DFT results

formula, symmetry, case, theory, remark, result, lab value
rhombohedral AlInSb2, #160, "uniaxial [0001] strain of -3%, laterally clamped", PBEsol, -, average electron effective mass 0.03 m₀, -
2H-WSe2, P63/mmc, "+2% biaxial strain in the (0001) plane, other dimensions held", optB88-vdW, without LO-TO splitting, highest phonon wavenumber at q = 0 (without LO–TO splitting) 288 cm⁻¹, unstrained WSe2 (P63/mmc): highest zone-centre phonon = 310 cm⁻¹ (resonant Raman scattering)
trigonal Te, -, uniaxial [1-100] strain of +2.25%, PET-OMAD-S (machine-learned potential), without LO-TO splitting, highest phonon wavenumber at q = 0 (without LO–TO splitting) 122 cm⁻¹, "unstrained Te (crystalline tellurium (helical chains), P3121): highest zone-centre phonon = 144 cm⁻¹ (Raman spectroscopy)"
tetragonal NbO6PbSr2, #87, -, PBEsol, doubtful: it includes the strain energy of another functional's geometry, structural energy difference relative to the P4/mmm form -110.0 meV/atom, -
thortveitite (O7Sc2Si2), #12, -2% (001) biaxial strain, rigid-ion Morse (force field), -, V/N 11.4 Å³/atom, unstrained O7Sc2Si2 (C2/m): volume = 11.47 Å³/atom (diffraction)
orthorhombic NbSe8W3, #25, -2% (010) biaxial strain, PBE+D3(BJ), doubtful, electronic density of states near the Fermi level (within about 0.4 eV) 0.285 states/eV per atom, -
trigonal AlCMo4P2, #164, -, PBE, -, electronic density of states near the Fermi level (within about 0.2 eV) 0.795 states/eV per atom, -
hexagonal AsBGaN, #187, -, HSE06@PBE, -, calculated E_g 1.09 eV, -
monoclinic BaO6SrTi2, #6, -, revTPSS, doubtful: it includes the strain energy of another functional's geometry, E_form -3.15 eV/atom, -
Ti3Co3Si2Ge, P-6, -2% biaxial strain in the (0001) plane, PBEsol, -, V/N 12.5 Å³/atom, -
cubic Co6TaW, #225, -, MACE-MPA-0 (machine-learned potential), without LO-TO splitting, highest phonon wavenumber at q = 0 (without LO–TO splitting) 256 cm⁻¹, -
trigonal GaIn3Te4, #156, -1% (0001) biaxial strain, PBE+D3(BJ), -, V/N 33.5 Å³/atom, -
rhombohedral AlCu, #166, -, PBE, -, electronic density of states near the Fermi level (within about 0.2 eV) 0.318 states/eV per atom, -
tetragonal Al3GaIn2P6, #115, -, PBEsol, doubtful, average electron effective mass 0.35 m₀, -
orthorhombic BiHf2KO6, #25, uniaxial [010] strain of +3%, HSE06@PBE, -, calculated E_g 4.74 eV, -
rhombohedral AgLiO6Ta2, #155, +3% (0001) biaxial strain, PBEsol, -, relative change in the (0001) interplanar spacing -2.559 %, -
hexagonal BaHg10Sr, #191, -, PW91, -, calculated E_g 0.00 eV, -
rock-salt TiN, Fm-3m, +1.5% biaxial strain in the (110) plane, MEAM (force field), -, V/N 9.7 Å³/atom, unstrained TiN (Fm-3m): volume = 9.51 Å³/atom (diffraction)
rhombohedral Co6CrFeSi8, #146, -, SevenNet-l3i5 (machine-learned potential), -, E_form -0.57 eV/atom, -
hexagonal Ge2NiPd2Ti, #187, -, PBEsol, -, volumetric mass density 9.062 g/cm3; ⟨d_NN⟩ 2.541 Å; length of lattice vector a 4.299 Å; lattice parameter c 5.321 Å; Ti-site bond length averaged over the 3 nearest neighbours 2.482 Å, -
tetragonal Al4CoPtRu2, #123, -, WC, doubtful: it includes the strain energy of another functional's geometry, E_form -0.74 eV/atom, -
trigonal C5Ge, #156, +1.2% (0001) biaxial strain, GFN1-xTB (tight binding), -, m_h* (harmonic average over directions) 0.745 m₀; E_strain 4.892 meV/atom; average in-plane stress (tensile positive) 8.422 GPa, -
orthorhombic HfSi8V3, #38, uniaxial [001] strain of -1.5%, PET-OMat-S (machine-learned potential), -, E_strain 1.654 meV/atom; uniaxial tensile stress (negative in compression) -2.593 GPa, -
hexagonal Co3Rh, #187, 20 GPa, PBEsol, -, length of lattice vector a 2.495 Å; lattice parameter c 7.833 Å; volumetric mass density 11.00 g/cm3; ⟨d_NN⟩ 2.397 Å, -